[PBE] trigonal Mg2Pt2Sn (space group P-3m1, No. 164): net magnetic moment = 0.0 μB/atom
[r2SCAN] trigonal CuMnP2Sr (space group P3m1, No. 156): net magnetic moment = 0.0 μB/atom
[r2SCAN] tetragonal As4Ru7Sc4Si2 (space group I4/mmm, No. 139): net magnetic moment = 0.0 μB/atom
[r2SCAN] orthorhombic CdLi2Mn4N4 (space group Pmm2, No. 25) (remark: the magnetic order is undecided): net magnetic moment = 0.0 μB/atom
[PBE] monoclinic IrScY2 (space group P21/c, No. 14): net magnetic moment = 0.0 μB/atom
[r2SCAN] UO2Cl (space group Cmcm): net magnetic moment = 0.0 μB/atom
[r2SCAN] GdRhSb (space group Pnma): net magnetic moment = 0.0 μB/atom
[PBE] BiCuSCl2 (space group Cmcm): net magnetic moment = 0.0 μB/atom
[r2SCAN+rVV10] cubic F3Re (space group Pm-3m, No. 221): net magnetic moment = 0.5 μB/atom
[r2SCAN] rhombohedral Ca2FeMoO6 (space group R3, No. 146): net magnetic moment = 0.4 μB/atom; vs experimental value: Ca2FeMoO6 (P21/c): net moment 0.36 μB/atom (give or take 0.1, with Fe on 4% of the Mo sites, at 5 K, by SQUID magnetometry, on a polycrystal)
[PBE] tetragonal SmVO4 (samarium vanadate) (space group I41/amd, No. 141) (remark: 4f moments left out): net magnetic moment = 0.0 μB/atom
[r2SCAN+rVV10] tetragonal Br5Cs3Hg (space group I4/mcm, No. 140): net magnetic moment = 0.0 μB/atom
[r2SCAN] Y2Se3S (space group Pc): net magnetic moment = 0.0 μB/atom
[PBE] monoclinic Ni3P2Si2 (space group C2/m, No. 12): net magnetic moment = 0.0 μB/atom
[r2SCAN+rVV10] triclinic Cs2F9SbTl4 (space group P1, No. 1): net magnetic moment = 0.0 μB/atom
[r2SCAN] orthorhombic BaCrN5Pa2 (space group Immm, No. 71): net magnetic moment = 0.0 μB/atom
[r2SCAN] monoclinic Ge2MnNaO6 (space group C2/c, No. 15): net magnetic moment = 0.4 μB/atom
[vdW-DF3-opt2] trigonal CaCl2 (calcium chloride) (space group P-3m1, No. 164): net magnetic moment = 0.0 μB/atom
[PBE] cubic H3Ni4 (space group Pm-3m, No. 221): net magnetic moment = 0.0 μB/atom
[PBE] ZrRu2 (space group P63/mmc): net magnetic moment = 0.0 μB/atom
[PBE+U] hexagonal Cl3RbV (space group P63/mmc, No. 194): net magnetic moment = 0.0 μB/atom
[r2SCAN+rVV10] monoclinic As2Se3 (space group P21/c): net magnetic moment = 0.0 μB/atom
[r2SCAN] tetragonal Ge2LuNi2 (space group I4/mmm, No. 139): net magnetic moment = 0.0 μB/atom
[r2SCAN] cubic Laves phase GdMg2: net magnetic moment = 0.0 μB/atom
[r2SCAN+D4] triclinic Br5LuSc2Te2 (space group P-1, No. 2): net magnetic moment = 0.0 μB/atom
[PBE+U] rhombohedral Fe3KO5 (space group R32, No. 155): net magnetic moment = 0.0 μB/atom
[r2SCAN] orthorhombic Al2Cu9Li5Si4 (space group Pmm2, No. 25): net magnetic moment = 0.0 μB/atom
[r2SCAN] TbLu3C2F2 (space group R3m) (remark: 4f moments left out): net magnetic moment = 0.0 μB/atom
[PBE] ScCo5 (space group P6/mmm): net magnetic moment = 1.2 μB/atom
[r2SCAN+rVV10] tetragonal RhVO4 (rhodium vanadate) (space group I41md, No. 109): net magnetic moment = 0.0 μB/atom
[PBEsol] K2P4O11 (space group C2): net magnetic moment = 0.0 μB/atom
[r2SCAN+D4] monoclinic BrITe2 (space group C2/m, No. 12): net magnetic moment = 0.0 μB/atom